PBEsol gives rhodochrosite (manganous carbonate) a B0 of 108 GPa. Measurements on it find a bulk modulus of 107 GPa (calcite structure, powder, 300 K, high-pressure energy-dispersive XRD).
LAK gives iridium (Ir) a B0 of 333 GPa. As measured, Ir (Fm-3m) has a bulk modulus of 355 GPa (fcc, 300 K).
revPBE+D3 predicts that chalcopyrite ZnGeP2 [I-42d] has a B0 of 86 GPa. When ZnGeP2 (I-42d) is measured, the bulk modulus is 79 GPa (energy-dispersive x-ray diffraction in a diamond anvil cell).
vdW-DF-cx predicts that GGG garnet has a B0 of 165 GPa. Measurements on Gd3Ga5O12 (Ia-3d) find a bulk modulus of 172 GPa (garnet, single crystal, 298 K, from single-crystal stiffnesses).